DFT (r2SCAN) run on Zr2AuZn in P4/mmm finished: ⟨q_Bader⟩(Zr) = 1.23 e, ⟨q_Bader⟩(Au) = -1.37 e, ⟨q_Bader⟩(Zn) = -1.08 e
DFT (r2SCAN) run on TiW5 in Cmmm finished: spectral extent of optical hyperbolicity = 0.00 eV, mean imaginary part of the interband dielectric function from 800 to 2500 nm = 46
r²SCAN+U+rVV10 shifted to the HSE06 gap run on K2WBr4F2 in C2/m finished: long-wavelength limit of the optical refractive index n∞ = 1.87, high-frequency dielectric constant = 3.49, n at 589 nm = 1.93, long-wavelength refractive-index anisotropy = 0.203, birefringence Δn at 589 nm = 0.257, E_onset (direct absorption, α = 1/μm) = 3.09 eV
r²SCAN+rVV10 shifted to the HSE06 gap run on Fr2KLuI6 in Fm-3m finished: E_onset (direct absorption, α = 10/μm) = 4.90 eV, direct absorption coefficient at 589 nm = 0.00 per μm, photovoltaic efficiency limit of a 0.5 μm film from direct optical transitions = 0.0 %
r²SCAN+rVV10 run on Rb2K3AuP2 in P63/mmc finished: ⟨q_Bader⟩(Rb) = 0.69 e, ⟨q_Bader⟩(K) = 0.74 e, ⟨q_Bader⟩(Au) = -0.76 e, ⟨q_Bader⟩(P) = -1.42 e
r²SCAN + SOC run on Zr2Mn2In in Cmmm finished: spin magnetization μ₀M = 0.91 T
DFT (r2SCAN) run on Ir6ZnGa5 in Immm finished: Vzz at the Zn nucleus = 0.23 ×10²¹ V/m², electric field gradient asymmetry η at the zinc nucleus = 0.37, Zn NQCC (absolute value) = 0.665 MHz, highest nuclear quadrupole resonance frequency of zinc = 0.194 MHz
DFT (r2SCAN) run on Ba2CaAl2Ge2 in Immm finished: formation energy from the elements = -0.56 eV per atom
hybrid DFT (HSE06) run on K2AuTaS4 in Fddd finished: computed energy band gap = 3.08 eV
DFT (r2SCAN) run on SrGa2O(BO3)2 in R32 finished: splitting of the top two valence bands = 0.00 eV
r²SCAN shifted to the HSE06 gap + SOC run on RaMgBiH in P3m1 finished: ordinary-ray index of refraction at a wavelength of 589 nm = 4.05, refractive index n in the crystallographic c direction at λ = 589 nm = 3.49
r²SCAN+U run on Fe(TeO3)F in P21/c finished: antiferromagnetic-to-paramagnetic transition temperature = 35 K, magnetic ordering temperature in the mean-field approximation = 68 K, Weiss constant θ = -112 K, total magnon bandwidth W_mag = 9.2 meV, maximum magnon velocity v_max = 3.5 km/s, slowest spin-wave velocity vsw = 0.97 km/s
DFT (r2SCAN) run on GdAu2Zn3 in P6/mmm finished: net spin moment = 1.23 μB per atom
r²SCAN+U shifted to the HSE06 gap run on LiUO3 in R3c finished: E_onset (direct absorption, α = 1/μm) = 4.08 eV, computed energy difference ΔE (absorption onset minus band gap) = 0.36 eV, E_onset (direct absorption, α = 10/μm) = 5.17 eV, direct absorption coefficient at 589 nm = 0.00 per μm, photovoltaic efficiency limit of a 0.5 μm film from direct optical transitions = 0.1 %
DFT (r2SCAN) run on NaErW2O8 in I-4 finished: formation energy from the elements = -2.75 eV per atom
DFT (r2SCAN) run on PbBi2CdO6 in R3 finished: electron DOS mass mde = 5.5 m₀, effective density of states for electrons at T = 300 K = 3.3e+20 per cm³, splitting between the lowest and second-lowest conduction bands = 2.05 eV, hole mass = 4.5 m₀, m*_DOS,h = 14 m₀, effective density of states in the valence band at 300 K = 1.3e+21 per cm³
DFT (r2SCAN) run on Sc6Zn2CN in Fm-3m finished: mean Bader basin volume V_Bader of Sc = 12.2 Å3, mean Bader basin volume V_Bader of Zn = 34.9 Å3, mean Bader basin volume V_Bader of C = 17.4 Å3, mean Bader basin volume V_Bader of N = 14.8 Å3
r²SCAN+rVV10 run on C18H20 in P-1 finished: atomic volume = 8.5 A^3/atom [measured: volume 9.22 Å³/atom (291 K, diffraction)]
DFT (r2SCAN) run on In4Sn2Bi in R-3m finished: ħω_p (intraband, unscreened) = 8.01 eV, smallest principal Drude plasma energy ħω_p = 7.38 eV, energy of the lowest-lying plasmon = 11.79 eV, −ε1/ε2 at 633 nm = 1.7, solar absorptivity of the opaque material = 13 %, luminous transmittance of a 10 nm thick film = 13 %
DFT (r2SCAN) run on Heusler Au2HfIn finished: interband ε2 at 0.5 eV = 13, interband ε2 at 0.75 eV = 12, interband ε2 at 1 eV = 18, interband ε2 at 1.25 eV = 22, interband ε2 at 1.5 eV = 41, interband ε2 at 2 eV = 23
DFT (r2SCAN) run on Ti3NbS6 in R-3 finished: elastic modulus c15 = -1.3 GPa
DFT (r2SCAN) run on BaSrAg in I4mm finished: ρλ figure of merit along the worst transport axis = 29.7 ×10⁻¹⁶ Ω m², spin polarization of the current = -1 %
r²SCAN+rVV10 shifted to the HSE06 gap run on Hg2TcBr8 in C2/m finished: computed energy difference ΔE (absorption onset minus band gap) = 0.08 eV, E_onset (direct absorption, α = 10/μm) = 2.51 eV, direct absorption coefficient at 589 nm = 0.00 per μm, photovoltaic efficiency limit of a 0.5 μm film from direct optical transitions = 17.5 %
DFT (r2SCAN) run on HfZr2Ni2Pd2As4 in Pm finished: intraband plasma frequency = 0.98 eV, RMS Fermi velocity = 2.36 ×10⁵ m/s, ρλ = 131 ×10⁻¹⁶ Ω m², smallest principal plasma frequency = 0.72 eV, highest plasma frequency ωp in any direction = 1.09 eV, ρλ product along the best axis = 99.2 ×10⁻¹⁶ Ω m²